First-principles data

| Formula | Space group | Case | experiment | Functional | Remark | top zone-centre optical mode [cm⁻¹] |
|---|---|---|---|---|---|---|
| Sr₂GeO₄ | P2₁/m | external pressure of 4 GPa | - | DFT-PBEsol | without LO-TO splitting | 746 |
| Zn₂CsRbP₂ | P3̄m1 | - | - | optB86b-vdW | without LO-TO splitting | 307 |
| Hg₅Mg₂STe₆ | R3m | - | - | DFT-PBEsol | without LO-TO splitting | 349 |
| Ba2In2O5 | C2/m | - | - | DFT (r2SCAN) | without LO-TO splitting | 586 |
| wolframite WNiO₄ | - | +0.75% (010) biaxial strain | unstrained WNiO4 (monoclinic wolframite, P2/c): highest zone-centre phonon = 892 cm⁻¹ (single crystal, 300 K, polarized Raman scattering) | MACE-MPA-0 (machine-learned potential) | not the ground state; without LO-TO splitting | 828 |
| Zn₃CdSe₂Te₂ | Pm | -3.6% (010) biaxial strain, out-of-plane dimension fixed | - | DFT (r2SCAN) | without LO-TO splitting | 235 |
| CsCl-type FeCo | - | +2.4% (110) biaxial strain | - | MACE-MPA-0 (machine-learned potential) | without LO-TO splitting | 228 |
| Mg₆SSe₂Te₃ | Pm | -2.4% (100) biaxial strain | - | DFT-PBEsol | without LO-TO splitting | 338 |
| TlNa₂KBrCl₃ | Pm | +3% (001) biaxial strain, out-of-plane dimension fixed | - | SevenNet-0 (machine-learned potential) | without LO-TO splitting | 142 |
| trigonal BaSi₂ | - | - | BaSi2 (orthorhombic, Pnma): highest zone-centre phonon = 486 cm⁻¹ (film, Raman microscopy) | DFT-PBEsol | without LO-TO splitting | 415 |
| BiBa₄AsO₈ | Cmmm | -0.75% uniaxial deformation along [100] | - | DFT (r2SCAN) | without LO-TO splitting | 674 |
| KAgAu2Se2 | C2/m | - | - | PET-OMat-S (machine-learned potential) | without LO-TO splitting | 239 |